When cubic Sr$_{2}$RhVO$_{6}$ (space group Fm-3m, no. 225) is calculated with DFT-r2SCAN, the maximum spin magnetic moment on a single atom is 0.000 μB.
When rhombohedral GaFeO$_{3}$ (space group R-3, no. 148) is calculated with DFT-PBE, the maximum spin magnetic moment on a single atom is 3.672 μB. In experiments on GaFeO3 (Pna21), the ordered moment is 4.5 μB (for Fe, Fe2 site).
We ran PBE+U on monoclinic Sr$_{2}$CrOF$_{6}$ (space group Cc, no. 9) and found that its maximum spin magnetic moment on a single atom is 2.280 μB.
We ran DFT-PBE on LaCoIn4 (space group Cmcm) and found that its maximum spin magnetic moment on a single atom is 0.000 μB.